Simulation summary

| Formula | Symmetry | System | Method | Remark | Result | experimental value |
|---|---|---|---|---|---|---|
| AlGaAsSb | No. 6 | - | PET-OMat-S (machine-learned potential) | - | shear sound speed (polycrystalline) 2.658 km/s; Debye temperature from elastic constants 293.3 K | - |
| In₂GaP₂Sb | No. 156 | - | DFT (PBEsol) | - | lattice parameter along the a axis 4.193 Å; length of lattice vector c 10.39 Å | - |
| ZnBi₂Se₄ | No. 166 | - | PET-OMAD-S+D3(BJ) (machine-learned potential) | - | lowest ω_opt(Γ) (< 0 if imaginary) 36.58 cm-1 | - |
| NbC | - | (001) film, about 11 Å thick, with Ti for the outermost Nb | DFT (PBEsol) | - | density of states N(E) averaged over approximately E_F ± 0.2 eV 0.419 states/eV per atom | - |
| NiIn₂ | No. 140 | point defect Au_{Ni}, 1 out of 8 | PET-OMat-S (machine-learned potential) | - | substitution energy 0.10 eV | - |
| TiCoGe2Si2 | R3m | - | RPBE | - | density of states N(E) averaged over approximately E_F ± 0.4 eV 0.396 states/eV per atom | - |
| wurtzite ZnSe | - | - | GLLB-SC | - | calculated smallest valence-to-conduction band gap at the same k-point 2.412 eV | band gap = 2.87 eV (at 15 K, by transmission spectroscopy, on a single crystal) |
| Co3RhAg2Cu2 | P1 | - | DFT (PBEsol) | - | mean Rh–neighbor distance (12 nearest neighbors) 2.636 Å | - |
| As2Sb2SeTeS4 | - | sheet | HSE06@PBE | - | calculated band-gap energy 1.03 eV | - |
| As₂Se₃ | No. 12 | nanosheet, number of layers: 2 | HSE06@PBE | - | calculated band-gap energy 1.23 eV | bulk As2Se3 (P21/c): band gap = 1.99 eV (single crystal, 10 K, electroabsorption) |
| LiTaO₃ | No. 167 | - | RPBE | doubtful: it includes the strain energy of another functional's geometry | ΔH_f -2.55 eV per atom | LiTaO3 (hexagonal, R3c): formation enthalpy = -1419.2 kJ/mol, or -2.9418 eV/atom (298 K) |
| Li2SrNb2O7 | Cmcm | - | HSE06 hybrid DFT | - | calculated largest energy gap near the Fermi level 3.115 eV; calculated electronic gap between occupied and empty levels 3.115 eV | - |
| Hf6ZrN7 | C2/m | Cl substituting for N (site 1 of 4), 7.14% Cl | LAK | - | density of states N(E) averaged over approximately E_F ± 0.4 eV 0.275 states/eV per atom | - |
| HfTaN₂ | No. 38 | point defect V_{N}[0] (site 2 of 2), 36 atoms per supercell, pure elements as reference | DFT (PBEsol) | - | ΔE_f 3.14 eV | - |
| Bi₂Sb₂SeTe₅ | No. 8 | - | HSE06@PBE | - | calculated largest energy gap near the Fermi level 0.571 eV; calculated electronic gap between occupied and empty levels 0.571 eV | - |
| hydrophilite (CaCl₂) | - | (010) surface plane, 9.7-Å-thick slab | DFT (PBE) | - | ionisation energy 7.84 eV | - |
| rhombohedral GeSb₂Te₄(101̄1) surface | - | 7.5-Å-thick slab | DFT (PBEsol) | doubtful: it includes the strain energy of another functional's geometry | E_surf 0.38 J m⁻² | - |
| In₂O₃(110) surface | No. 12 | 6.4-Å-thick slab | PET-OMat-S (machine-learned potential) | - | E_surf 0.76 J m⁻² | - |
| Cs₄NF(010) surface | No. 12 | 9.0-Å-thick slab | DFT (PBE) | - | E_surf 0.09 J m⁻² | - |
| HfTiSe₂Te₂ | No. 6 | - | r2SCAN+rVV10 | - | density of states N(E) averaged over approximately E_F ± 0.2 eV 0.279 states/eV per atom | - |
| K2BiSbO6 | R3 | - | DFT-LDA | - | ΔH_f -1.49 eV per atom | - |
| stishovite (SiO₂) | No. 136 | (110) surface plane, 9.0-Å-thick slab | DFT (PBE) | - | mean distance to the closest neighbouring atom 1.746 Å; slab thickness d between the centres of the outermost atoms 8.315 Å; minimum atomic pair distance r_min 1.682 Å | - |
| GaSb | - | (110)-cut slab, thickness ≈ 9 Å, P substituted for the outermost Sb | r2SCAN meta-GGA | - | electron affinity (EA) 4.54 eV | - |
| Ga₆P₃Sb₂As(100) surface | No. 5 | 18.4-Å-thick slab | PBE+D3(BJ) | - | ionisation energy 4.72 eV | - |